## Mo₃NbS₈ (No. 160)
rMS-RPBEl results
remark: doubtful: it includes the strain energy of another functional's geometry
ΔE_f: -0.78 eV/atom

## BrClSr (No. 166)
r2SCAN results
total (electronic + ionic) dielectric constant: 7.7

## HgNi (No. 221), -2.25% biaxial strain in the (001) plane
PET-MAD-S 1.6 (machine-learned potential) results
V/N: 15.1 Å³ per atom
experiment: unstrained HgNi (P4/mmm): volume = 13.98 Å³/atom (diffraction)

## Ge₂Pb₃SeTe₄ (No. 160), on the lattice of Pb3Sn2SeTe4
HSE06 results
calculated VBM–CBM gap: 1.12 eV

## Pd₂PtTa (No. 123)
HSE06 results
ΔE_f: -0.52 eV/atom

## anti-CdI2-type Ti2O (P-3m1), -1% uniaxial strain along [1-100]
SevenNet-l3i5 (machine-learned potential) results
E_strained − E_unstrained: 1.043 meV per atom
uniaxial normal stress (compression negative): -2.692 GPa

## Se₂Te (No. 5), -0.75% biaxial strain in the (010) plane
rev-vdW-DF2 results
E_strained − E_unstrained: 0.667 meV per atom
mean in-plane stress (negative in compression): -0.504 GPa

## BaMg₂Pb₃S₆ (No. 12)
HSE06 results
calculated smallest valence-to-conduction band gap at the same k-point: 1.777 eV

## AgNbSe₃ (No. 63)
r2SCAN results
lowest q = 0 optical phonon frequency ν_opt (minus sign if imaginary): 27.59 cm-1

## Ga₂GeO₆Zn (No. 164)
MACE-MPA-0+D3(BJ) (machine-learned potential) results
remark: without LO-TO splitting
highest-frequency Γ mode without LO–TO splitting: 696 cm-1

## alpha-tin monosulfide (No. 62), +1.5% biaxial strain in the (001) plane
LDA results
V/N: 23.3 Å³ per atom
experiment: unstrained SnS (Pnma): volume = 24.31 Å³/atom (diffraction)

## Bi4S4I3Cl (P3m1)
PET-OMat-S+D3(BJ) (machine-learned potential) results
C44: 8.01 GPa
max. Γ phonon freq. (computed cell): 248.0 cm-1
ΔE_mix vs. P3m1 BiSCl and P3m1 BiSI: 2.934 meV per atom
polycrystalline Poisson's ratio ν (Hill average): 0.272